{"formula": "cubic ZrO2", "sg": "Fm-3m", "case": "at 8 GPa", "xc": "DFT-LDA", "lowest Γ-point phonon frequency excluding acoustic modes (imaginary reported as negative) [cm^-1]": 299.1}
{"formula": "hcp elemental magnesium", "sg": "P63/mmc", "case": "biaxial ε_∥ = -0.8%, (11-20) plane", "xc": "PET-OMAD-S (machine-learned potential)", "mean atomic volume [Å3/atom]": 22, "experiment": "unstrained Mg (P63/mmc): volume 23.79 Å³/atom (diffraction)"}
{"formula": "rock-salt vanadium monohydride", "sg": "Fm-3m", "xc": "GGA-PBEsol", "mean atomic volume [Å3/atom]": 7}
{"formula": "1T-stannic selenide", "case": "+2% biaxial strain parallel to (0001), zero out-of-plane strain", "xc": "GW (G0W0 from PBE)", "computed band gap E_g [eV]": 0.7, "experiment": "unstrained SnSe2 (CdI2 type (C6), P-3m1): band gap 1.0 eV (indirect)"}
{"formula": "Ba2HfO6Ti", "sg": "Fm-3m", "xc": "GGA-PBE", "remark": "doubtful: it includes the strain energy of another functional's geometry", "ΔE_f [eV atom⁻¹]": -3.3}
{"formula": "Hg2SSe", "sg": "P3m1", "case": "+1.2% biaxial strain in the (0001) plane", "xc": "DFT-LDA", "mean atomic volume [Å3/atom]": 27}
{"formula": "SnSi4C5", "sg": "P3m1", "case": "+0.8% biaxial strain in the (0001) plane", "xc": "PET-OMAD-S (machine-learned potential)", "mean atomic volume [Å3/atom]": 12}
{"formula": "ordered CdS0.2Se0.8", "sg": "R3m", "case": "+3% biaxial strain parallel to (001), zero out-of-plane strain", "xc": "rSCAN", "computed lowest direct band-gap energy E_dir [eV]": 0.874}
{"formula": "Ru2CoCu", "sg": "Pmmm", "case": "+3% biaxial strain in the (001) plane", "xc": "GGA-PBEsol", "remark": "doubtful", "computed band gap E_g [eV]": 0.0}
{"formula": "InN6Sc2Y3", "sg": "Cm", "xc": "r²SCAN", "mean atomic volume [Å3/atom]": 13}
{"formula": "HfO6Pb2Ti", "sg": "Pmm2", "xc": "MACE-MPA-0 (machine-learned potential)", "mean atomic volume [Å3/atom]": 14}
{"formula": "Cd4SSe2Te", "sg": "P3m1", "case": "P3m1 atomic arrangement with 10% mixed pairs", "xc": "GGA-PBEsol", "ΔE_f [eV atom⁻¹]": -0.5}
{"formula": "TiS2", "sg": "P-3m1", "case": "-1.5% biaxial strain in the (0001) plane", "xc": "PBE+D3(BJ)", "density of states within about 0.2 eV of the Fermi energy [states/eV per atom]": 0.202, "mean magnitude of the group velocity on the Fermi surface [10⁵ m/s]": 3.716, "strain energy [meV per atom]": 5.230, "average in-plane normal stress (+ tensile, − compressive) [GPa]": -2.674}
{"formula": "ordered ZrS0.5Se1.5", "sg": "C2", "case": "constrained to the Sn2SSe3 lattice", "xc": "GGA-PBE", "computed lowest direct band-gap energy E_dir [eV]": 1.912}
{"formula": "IrNiRu", "sg": "I4mm", "xc": "PET-OMat-S (machine-learned potential)", "elastic stiffness coefficient c44 [GPa]": 182.4, "Voigt-Reuss-Hill Poisson ratio ν_VRH": 0.264, "longitudinal acoustic velocity (polycrystalline average) [km s⁻¹]": 5.580, "S-wave velocity of the polycrystalline material [km s⁻¹]": 3.162, "Debye temperature Θ_D from the average sound velocity [K]": 443.6}
{"formula": "chromic fluoride", "sg": "R-3c", "case": "AFM, alternating (10-10) planes", "xc": "GGA-PBEsol", "computed band gap E_g [eV]": 1.3}
{"formula": "indium mononitride", "case": "uniaxial strain ∥ [1-100]: -0.75%", "xc": "GFN1-xTB (tight binding)", "lowest Γ-point phonon frequency excluding acoustic modes (imaginary reported as negative) [cm^-1]": 67.77}
{"formula": "MgZn2Se3", "sg": "P3m1", "xc": "SevenNet-l3i5 (machine-learned potential)", "compression modulus [GPa]": 50}
{"formula": "Na2O4SnZn", "sg": "P1", "xc": "PBE+D3(BJ)", "remark": "doubtful: it includes the strain energy of another functional's geometry", "ΔE_f [eV atom⁻¹]": -1.7}
{"formula": "ordered HgSe0.4Te0.6", "sg": "R3m", "xc": "SevenNet-l3i5 (machine-learned potential)", "remark": "without LO-TO splitting", "ω_max(Γ) [cm^-1]": 150}
{"formula": "Ge3O8Zr", "sg": "C222", "xc": "GGA-PBE", "directional harmonic mean hole mass ⟨1/m_h*⟩⁻¹ [mₑ]": 2.833}
{"formula": "I2MgO6", "sg": "P3", "xc": "GLLB-SC", "computed lowest direct band-gap energy E_dir [eV]": 5.540}
{"formula": "ReSTe3W", "sg": "P3m1", "xc": "PET-OMat-S (machine-learned potential)", "remark": "doubtful: it includes the strain energy of another functional's geometry", "ΔE_f [eV atom⁻¹]": 0.0}
{"formula": "lithium scandium oxide", "sg": "R-3m", "xc": "GGA-PBEsol", "G_VRH [GPa]": 69.63, "aggregate Young's modulus Y (VRH) [GPa]": 173.9, "highest zone-center phonon frequency of the computed cell [cm^-1]": 568.3, "Voigt-Reuss-Hill Poisson ratio ν_VRH": 0.249, "longitudinal acoustic velocity (polycrystalline average) [km s⁻¹]": 7.741, "S-wave velocity of the polycrystalline material [km s⁻¹]": 4.478}
{"formula": "CHf2N4Zr3", "sg": "R-3m", "case": "+1% biaxial strain parallel to (0001), zero out-of-plane strain", "xc": "r²SCAN", "mean nearest-neighbour (NN) spacing [Å]": 2.300, "shortest bond length from N to its first coordination sphere [Å]": 2.295, "d_max from N to its first coordination shell [Å]": 2.321}
{"formula": "BaGeCO", "sg": "R3m", "xc": "GGA-PBEsol", "mean atomic volume [Å3/atom]": 20}
{"formula": "NaCl-type strontium monoxide", "xc": "rigid-ion Morse (force field)", "remark": "without LO-TO splitting", "ω_max(Γ) [cm^-1]": 298, "experiment": "highest zone-centre phonon 227 cm⁻¹ (infrared dielectric response)"}
{"formula": "Se5V2", "sg": "I4/mmm", "xc": "GGA-PBEsol", "ΔE_f [eV atom⁻¹]": -0.2}
{"formula": "ordered ZnS0.5Se0.5", "sg": "P63mc", "xc": "GGA-PBE", "mean atomic volume [Å3/atom]": 22}
{"formula": "GeSiTiZr", "sg": "Pm", "case": "pressure: 6 GPa", "xc": "DFT-LDA", "mean atomic volume [Å3/atom]": 16}
{"formula": "PbCaO2", "sg": "P-6m2", "xc": "GGA-PBEsol", "lowest Γ-point phonon frequency excluding acoustic modes (imaginary reported as negative) [cm^-1]": 92.30, "average high-frequency dielectric constant": 6.515}
{"formula": "C2CaCdO6", "sg": "R-3", "case": "biaxial ε_∥ = +1%, (10-10) plane", "xc": "GGA-PBEsol", "strain energy [meV per atom]": 0.659, "average in-plane normal stress (+ tensile, − compressive) [GPa]": 1.145}